compound, symmetry, case, theory, result, experiment
ilmenite-type NiMnO3, R-3, -, r2SCAN+U+rVV10, mass density 5.72 g/cm^3; energy above the convex hull of competing phases -50 meV atom⁻¹, -
InBF4, I-42m, -, r2SCAN, enthalpy of formation -2.71 eV per atom, -
Ca₂CrOsO₆, P2₁/c, -, PBE, magnetization M 0.00 μB/atom, -
Na₃AuPb₄, Pmmn, -, r2SCAN+rVV10, magnetization M 0.00 μB/atom, -
strontium tellurite (SrTeO₃), R3c, -, r2SCAN+rVV10, calculated bandgap 4.11 eV, -
LaAgBiSb, P4/nmm, -, r2SCAN, volume 27.7 Å^3/atom, -
platinum monoboride (PtB), P6₃/mmc, -, r2SCAN, mass density 15.54 g/cm^3; cohesive energy E_c 5.87 eV per atom; electronic DOS g(E_F) 0.43 per eV per atom, "density = 17.25 g/cm³ (hexagonal, theoretical density)"
Sr₄AgPSe₂, Cmcm, without spin polarization, r2SCAN, enthalpy of formation -1.55 eV per atom, -
Zr₅Pb₃C, P6₃/mcm, -, PBE, mass density 9.47 g/cm^3; energy above the convex hull of competing phases 12 meV atom⁻¹; cohesive energy E_c 5.74 eV per atom; electronic DOS g(E_F) 0.72 per eV per atom, -
VCoB, Pnma, -, PBE, magnetization M 0.00 μB/atom, -
Sc₃Al(BO₃)₄, R32, -, PBE, volume 10.0 Å^3/atom, -
Li₃AlS₃, C2, -, r2SCAN+rVV10, magnetization M 0.00 μB/atom, -
KLu(SeO₄)₂, R3̄, -, r2SCAN, K_0 18 GPa, -
NaBF4, Pmn21, -, HSE06, enthalpy of formation -3.10 eV per atom, "NaBF4 (Cmcm): formation enthalpy = -1845 kJ/mol (298 K, Kubaschewski's thermochemical tables)"
CsAuCl₂F, I4/mmm, -, PBE, mass density 4.80 g/cm^3; energy above the convex hull of competing phases 41 meV atom⁻¹; cohesive energy E_c 2.85 eV per atom, -
Cr5F12, C222, element: Cr, r2SCAN+U+V (U and V by linear response), largest atomic magnetic moment from r²SCAN+U+V 3.16 μ_B, -
MgPb₅, C2/m, -, r2SCAN, mass density 9.86 g/cm^3; energy above the convex hull of competing phases 40 meV atom⁻¹; cohesive energy E_c 2.64 eV per atom; electronic DOS g(E_F) 0.48 per eV per atom, -
lutetium oxide chloride (LuOCl), Pmmn, -, rev-vdW-DF2, volume 20.9 Å^3/atom, -
yttrium trichloride (YCl₃), C2/m, -, PBE, mass density 2.25 g/cm^3; energy above the convex hull of competing phases -892 meV atom⁻¹; cohesive energy E_c 4.48 eV per atom, "density = 2.61 g/cm³ (monoclinic, 298 K, X-ray density), cohesive energy = 4.64 eV per atom (heats of formation)"
K₂TlH₃S₃, R3, start: HSE06, derived from G0W0@HSE06, G₀W₀ quasiparticle gap opening relative to HSE06 1.18 eV, -
La₅Ge₃As, P6₃/mcm, -, r2SCAN, volume 29.8 Å^3/atom, -
B2 ZrCu, -, -, PBE, volume 17.5 Å^3/atom, -
Ti₂Pb₂C, P6₃/mmc, -, r2SCAN, mass density 9.17 g/cm^3; energy above the convex hull of competing phases 109 meV atom⁻¹; electronic DOS g(E_F) 0.73 per eV per atom, -
La2Co3Ge5, Ibam, -, PBE, volume 17.7 Å^3/atom, -
YMg₂Pd₃, P3̄m1, -, r2SCAN, mass density 7.05 g/cm^3; energy above the convex hull of competing phases 41 meV atom⁻¹; cohesive energy E_c 4.05 eV per atom; electronic DOS g(E_F) 0.44 per eV per atom, -
Gd₂BeSi₂, P4/mbm, -, r2SCAN, mass density 6.33 g/cm^3; energy above the convex hull of competing phases 239 meV atom⁻¹; cohesive energy E_c 4.74 eV per atom; electronic DOS g(E_F) 0.28 per eV per atom, -
ScRh₆Si₃P, P6̄m2, -, r2SCAN, volume 14.0 Å^3/atom, -
K₃O(NO₃), R3m, -, r2SCAN+rVV10, mass density 2.37 g/cm^3; energy above the convex hull of competing phases 70 meV atom⁻¹; cohesive energy E_c 3.52 eV per atom, -
Cs₂CuFeF₆, I4/mmm, -, r2SCAN+U, calculated direct band gap 1.08 eV, -
La(OH)₃·5H₂O, Cm, -, r2SCAN+rVV10, enthalpy of formation -1.34 eV per atom, -
Cu2O3, Fdd2, -, r2SCAN, volume 9.8 Å^3/atom, -
CaMg5Te2O12, P1, -, r2SCAN, magnetization M 0.00 μB/atom, -